Calculated properties

InN (biaxially strained by +3% in the (0001) plane) was studied in MACE-MPA-0 (machine-learned potential) (remark: without LO-TO splitting), where its maximum zone-center phonon frequency (no LO-TO splitting) equals 522 cm^-1. As measured, InN (F-43m) has a highest zone-centre phonon of 457 cm⁻¹ (film, Raman scattering).
Mo (uniaxial strain ε = +1.2% along [111]) was studied in EAM (force field), where its energy relative to the unstrained structure equals 2.001 meV atom⁻¹ and its axial stress under uniaxial loading (tensile positive) equals 3.377 GPa.
Zr2NbC in P6_3/mmc was studied in DFT-PBEsol, where its ρ equals 7.066 g cm⁻³, its mean distance to the closest neighbouring atom equals 2.480 Å, its cell parameter a equals 3.187 Å, its unit-cell parameter c equals 15.36 Å and its ⟨d_NN⟩ (Nb site, 12-fold coordination) equals 3.150 Å.
Within RPBE, fluorite-type CoSi2 in Fm-3m is found to have a N(E) within ~0.2 eV of E_F of 0.364 states/eV per atom and a Fermi-surface average of v_F of 7.171 10⁵ m/s.
BaSrMn2O6 in P-6m2 (spins alternating (0001) planes) was studied in DFT-PBE, where its V/N equals 14 Å3/atom.
Pt (P = 5 GPa) was studied in DFT-PBE, where its computed band gap equals 0.0 eV. Measurements on Pt (Fm-3m) at ambient pressure find a band gap of 0 eV (a metal, no gap).
TiSi3C4 in P3m1 was studied in DFT-PBEsol, where its cell parameter a equals 3.135 Å, its unit-cell parameter c equals 10.31 Å, its ρ equals 3.410 g cm⁻³ and its mean distance to the closest neighbouring atom equals 1.901 Å.
Within GFN1-xTB (tight binding), GaAl4As4Sb in R3m (-2.4% biaxial strain in the (0001) plane, other dimensions held) is found to have an energy relative to the unstrained structure of 12.83 meV atom⁻¹ and a half-trace of the in-plane stress tensor (compression negative) of -4.080 GPa.
CoPd in C2/m was studied in DFT-PBEsol, where its computed band gap equals 0.0 eV. Experimentally, Pd0.5Co0.5 (alloy) has a band gap of 0 eV (metallic, no gap).
Within DFT-PBEsol, ordered PbGe2.5Si2.5 in P3m1 (biaxially strained by -1.6% in the (0001) plane) is found to have a V/N of 24 Å3/atom.
Within DFT-r2SCAN, Ti4VCrC4 in C2/m (biaxially strained by -2.4% in the (001) plane) is found to have a computed band gap of 0.0 eV.
NaTl-type LiCd in Fd-3m was studied in WC, where its N(E) within ~0.2 eV of E_F equals 0.324 states/eV per atom and its Fermi-surface average of v_F equals 10.41 10⁵ m/s.